Calculated properties

Within RPBE, TaW₄ in I4/m, no. 87 (remark: −1.35 eV on another face) is found to have a *OH adsorption energy ΔE from RPBE of -1.043 eV.
MgHf₄N₅ in I4/m, no. 87 was studied in r²SCAN, for its lowest face, where its E_surf equals 1.66 J m-2 and its work function Φ equals 1.94 eV.
MnFe₃Si₈ in P4/mmm, no. 123 was studied in DFT-r2SCAN, where its mass density equals 4.99 g/cm³, its energy relative to the most stable decomposition products equals 67 meV/atom, its atomization energy per atom equals 4.75 eV/atom and its D(EF) equals 0.33 per eV per atom.
Ca₃AuN in Pm-3m, no. 221 was studied in RPA on RPBE's orbitals, for r²SCAN+rVV10's lowest face, where its γ_RPA equals 0.75 J m-2.
Within DFT-r2SCAN, the Rh₁₆Pt₇Cu(0 2 1) surface in Cm, no. 8 is found to have a γ_surf of 2.39 J m-2.
Interstitial B in LaPd6As4 in P-6m2 was studied in DFT-r2SCAN, where its binding energy (BE) of one additional B atom equals -0.38 eV, its volume change on inserting one B atom equals 10.6 Å3 and its change in total magnetic moment of the cell on adding one B atom equals 0.00 μB.
ScIr6Si4 in P-6m2 was studied in DFT-r2SCAN, where its mass density equals 13.75 g/cm³, its energy relative to the most stable decomposition products equals 8 meV/atom, its atomization energy per atom equals 6.81 eV/atom and its D(EF) equals 0.27 per eV per atom.
Within r²SCAN+rVV10, La₂InSi₂ in P4/mbm, no. 127 is found to have a shear modulus of 39 GPa and a modulus of elasticity of 97 GPa.
TaVMo2B4 in Amm2 was studied in DFT-r2SCAN, where its calculated band-gap energy equals 0.00 eV.
Within DFT-r2SCAN, HgCd₂O₃ in R-3m, no. 166 is found to have a mass density of 8.68 g/cm³, an energy relative to the most stable decomposition products of 7 meV/atom and an atomization energy per atom of 2.83 eV/atom.
Within evGW0 from r²SCAN, SrSi7P10 in P1 is found to have a lowest direct quasiparticle bandgap at the evGW₀ level of 1.69 eV.
Within r²SCAN+U, Sr₁₆Cu₇CoO₂₈ in P1, no. 1 (remark: the magnetic order is undecided) is found to have a maximum on-site magnetic moment of 2.12 μB, a spontaneous magnetization of 0.03 T and an energy gain of the FM state over the most stable alternative spin configuration of 0.0 meV per magnetic atom.
SrSi₄O₉ in P321, no. 150 (ion: Cu, by: interstitial, directions: 1) was studied in r²SCAN (on a learned potential's structures, which DFT didn't relax again where its forces were small, with any size correction from that potential's own relaxations) (remark: here with no correction for the supercell's size), where its copper interstitial migration energy along the most favorable pathway equals 1.157 eV.
the Bi₂Sn₃Te₆(0001) surface in R-3m, no. 166 was studied in r²SCAN+rVV10, where its valence band maximum below the vacuum level equals 4.84 eV.
The (121) surface of V5Si4 in Pnma was studied in DFT-r2SCAN, where its γ_surf equals 2.09 J m-2.
Pa₁₅SbN₁₆ in Im-3m, no. 229 was studied in DFT-PBEsol, where its bulk modulus B equals 215 GPa.
Within DFT-HSE06, MnTaNbO₆ in P2₁2₁2, no. 18 is found to have a mean atomic volume of 11.8 Å³/atom.
Within DFT-HSE06, VCl₃·6H₂O in R-3c, no. 167 is found to have a calculated smallest direct gap of 3.69 eV.
Within r²SCAN+rVV10, CaGd₂Te₄ in P2/m, no. 10 is found to have a ΔHf of -1.71 eV/atom.
Within DFT-r2SCAN, γ''-NbNi₃ in I4/mmm, no. 139 is found to have a ΔHf of -0.27 eV/atom. As measured, NbNi3 (Pmmn) has a formation enthalpy of -130 kJ/mol (give or take 0.049, by calorimetry).
Ho₂MgTe₄ in Fd-3m, no. 227 was studied in r²SCAN+rVV10 (remark: 4f moments left out), where its total magnetic moment per atom equals 0.00 μB/atom.
Within DFT-r2SCAN, HfTi₄N₆ in Cmcm, no. 63 is found to have a shear modulus of 169 GPa and a modulus of elasticity of 419 GPa.
Within DFT-r2SCAN, the Si₅O(PO₄)₆(01-12) surface in R-3, no. 148 is found to have a γ_surf of 1.45 J m-2.
Within DFT-HSE06, beta-ZnC₂O₄ is found to have a calculated band-gap energy of 5.19 eV.
Within DFT-r2SCAN, the Ba₄B₁₁O₂₀F(0 0 1) surface in Cmc2₁, no. 36 (remark: perhaps lowered by a distortion) is found to have a γ_surf of 1.08 J m-2.
Within DFT-r2SCAN, Sr₃(BO₃)₂ in Pnnm, no. 58 is found to have a ΔHf of -3.04 eV/atom.
Within DFT-r2SCAN, the Sc₃AlN₂(10-11) surface in P6₃/mmc, no. 194 is found to have a γ_surf of 1.55 J m-2.
Within RPBE, the (103) surface of V2WO6 in P42/mnm (slab: large) is found to have a DFT-RPBE adsorption energy E_ads of H of -0.01 eV, a DFT-RPBE adsorption energy E_ads of N of 0.79 eV and a difference in energy of adsorption (H minus N) at the GGA-RPBE level of -0.805 eV.
the Mo₁₂NiSi₃(0 0 1) surface in Pmmm, no. 47 was studied in DFT-r2SCAN, where its r2SCAN molecular adsorption energy of NH₃ equals -1.20 eV.
the Hf₂Ge(3 1 2) surface in I4/mcm, no. 140 was studied in DFT-r2SCAN, where its E_vac − EF equals 3.87 eV.
Within r²SCAN+rVV10, La₄Ge₃ in I-43d, no. 220 is found to have a total magnetic moment per atom of 0.00 μB/atom.
RbH₂I₃O₉ in P1, no. 1 was studied in r²SCAN+rVV10, where its position of the hole polaron level relative to the valence band edge equals 2.06 eV and its stabilisation energy of the self-trapped hole relative to the delocalised hole equals 0.631 eV.